Computed values

Q: What does DFT (PBEsol) give for RuRh3Ga4 (P4/mmm)?
A: The intrinsic resistivity at 300 K is 11 uOhm cm.

Q: What does DFT (r2SCAN) give for CuGa3As2Se2 (P-4m2) (at 4.5 GPa)?
A: The average volume per atom is 21 Å³ per atom.

Task: estimate the DFT (PBEsol) result for Cu3VS2Te2 (Cmm2).
Answer: bulk modulus 43 GPa

Q: What does DFT (r2SCAN) give for MgYIr2Ga2 (P-3m1) (-2% biaxial strain in the (0001) plane)?
A: The perpendicular strain ε_⊥ along the (0001) normal is 1.660 %.

Task: estimate the DFT (r2SCAN) result for SnThLi₂Se₄ (P2/m, no. 10) (remark: doubtful).
Answer: m_h* (harmonic average over directions) 0.574 mₑ

Task: estimate the r2SCAN+rVV10 result for Pt₂CoTi₃Ge₃ (R32, no. 155) (remark: doubtful: a missing or small moment may come from starting with too little spin, or none).
Answer: formation energy referenced to the P6̄m2 phases of TiPtGe and TiCoGe -2.759 meV per atom

Q: What does rSCAN give for AgCo₂Hf (P4/mmm, no. 123)?
A: The calculated band-gap energy is 0.0 eV.

Task: estimate the DFT (r2SCAN) result for IrV₂Ti (P4₂/mmc, no. 131).
Answer: average volume per atom 14 Å³ per atom

Q: What does hybrid DFT (HSE06) give for Al₄PtNi (P4/mmm, no. 123)?
A: The calculated band-gap energy is 0.0 eV.

Q: What does DFT (r2SCAN) give for half-Heusler CoNbGe?
A: The calculated band-gap energy is 1.3 eV.

Task: estimate the DFT (r2SCAN) result for AlYBa₂O₅ (Imma, no. 74).
Answer: average volume per atom 16 Å³ per atom

Task: estimate the DFT (r2SCAN) result for Pb₃Mg₂S₅ (R3̄m, no. 166) (uniaxially strained by -2% along [11̄00]).
Answer: average strain perpendicular to the loading direction 0.610 %

Task: estimate the DFT (PBEsol) result for Mo₄Nb₂TaTi (R3̄m, no. 166) (remark: without LO-TO splitting).
Answer: top zone-centre optical mode 267 cm-1

Q: What does rVV10 give for CdI2-type HfS₂ (shear strain of +1.5% between the [11̄00] and [112̄0] directions)?
A: The calculated band-gap energy is 1.0 eV.
Experimentally, unstrained HfS2 (1T octahedral layered, P-3m1) has a band gap of 1.96 eV.

Q: What does HISS give for WV₄Zr (F4̄3m, no. 216) (at 3 GPa)?
A: The electronic density of states near the Fermi level (within about 0.2 eV) is 0.933 states/eV per atom.

Task: estimate the GFN1-xTB (tight binding) result for paraguanajuatite (Bi₂Se₃).
Answer: average volume per atom 26 Å³ per atom
In the lab, it shows a volume of 28.38 Å³/atom (diffraction).